Calculated properties

## rhombohedral Bi (R-3m), (11-20) surface, 11.5 Å film
GGA-PBE results
surface energy σ: 0.35 J/m2
expt.: Bi (phase not stated): mean surface energy 0.501 J/m² (509 to 518 K)

## AlGa2As3 (Imm2), (010) slab, 6.0 Å film
HSE06@PBE results
theoretical minimum vertical band gap: 1.397 eV

## rock-salt VC, (001) slab, 12.3 Å film
GGA-PBEsol results
workfunction: 4.32 eV
expt.: VC (Fm-3m): work function 3.85 eV (298 K)

## NaCl-type CaTe, (001) slab, 15.7 Å film
WC results
theoretical electronic band gap: 1.76 eV
expt.: bulk CaTe (Fm-3m): optical gap 4.1 eV

## In2AgNa3 (Fd-3m), neutral In self-interstitial (In_i), 24-atom cell, from the pure elements
GGA-PBEsol results
E_form: 0.66 eV

## L10 NiFe (P4/mmm), (110) surface, 7.0 Å film
GGA-PBEsol results
workfunction: 4.71 eV

## LuTlAsCl (R3m)
PBE+D3(BJ) results
effective mass of electrons: 0.72 mₑ

## hcp Re
r2SCAN meta-GGA results
lattice parameter along the a axis: 2.758 Å
c-axis length: 4.462 Å
expt.: a = 2.76, c = 4.45 Å

## α-cristobalite SiO2 (P4_32_12), (001) slab, 5.3 Å film
DFT-LDA results
valence band maximum below the vacuum level: 7.99 eV
expt.: SiO2 (amorphous): ionisation energy 9.4 eV

## Al6ZnSiN8 (Pm), neutral Al self-interstitial (Al_i), 32-atom cell
r2SCAN meta-GGA results
net spin magnetisation per cell: 1 μ_B
largest on-site spin moment: 0.048 μ_B

## ZnBeSe2 (I-42d)
HSE06@PBE results
theoretical minimum vertical band gap: 3.395 eV

## PbHgPt10Si2 (Pmmm), neutral missing Si atom (VSi), 28-atom cell, from the pure elements
GGA-PBEsol results
E_form: 4.52 eV

## GaAgBeS3 (P-1), (100) slab, 4.9 Å film
DFT-LDA results
mean distance to the closest neighbouring atom: 2.177 Å
film thickness t from the outermost nuclear positions: 3.233 Å
minimum interatomic distance: 2.059 Å

## Si3C2 (R-3m), neutral F at an interstitial site (F_i), 40-atom cell
GGA-PBE results
largest displacement magnitude among host-lattice atoms: 0.079 Å

## Al3P2As (P1), Se dopant on an As site (SeAs) (site 1 of 2), 1 in 4
RPBE results
remark: doubtful
net spin magnetisation per cell: 0.328 μ_B
largest on-site spin moment: 0.041 μ_B

## ScInN2 (P4/mmm), (110) surface, 6.9 Å film
HSE06 hybrid DFT results
valence band maximum below the vacuum level: 4.19 eV